Compound, Space group, Method, Formation energy per atom [eV per atom], measured
Sr2PtBi, Cmcm, GGA-PBE, -0.7, -
KSrI3, Pnma, r²SCAN+rVV10, -1.8, -
lutetium cadmium tin oxide (Lu2CdSnO6), #6, r²SCANh, -2.6, -
titanium vanadium molybdenum carbide (TiV2MoC4), #156, r²SCAN, -0.5, -
Rb-Au-Bi compound Rb2AuBi, #63, r²SCAN+rVV10, -0.5, -
thallium barium chloride (TlBaCl5), #15, r²SCAN+rVV10, -1.8, -
Mn2AgAsSe, Cm, r²SCAN+rVV10, -0.4, -
TiAs2SeS4, #5, vdW-DF-cx, -0.6, -
Ta-W-Ni-Os compound Ta3W2Ni2Os, #51, GGA-PBE, -0.2, -
Li-La-Al compound LiLaAl3, #107, r²SCAN, -0.4, -
Mn2NiCu2, I4/mmm, r²SCAN, -0.1, -
vanadium nickel antimonide (V6NiSb), #200, r²SCAN, -0.1, -
ZrGeSb, #129, r²SCAN, -0.6, -
FePd3, P63/mmc, r²SCAN, -0.1, FePd3 (Pm-3m): formation enthalpy -63.99 kJ/mol (high-temperature direct synthesis calorimetry)
Cs3BAs2, C2/c, r²SCAN, -0.5, -
CsCuPdF5, Imma, r²SCAN, -2.0, -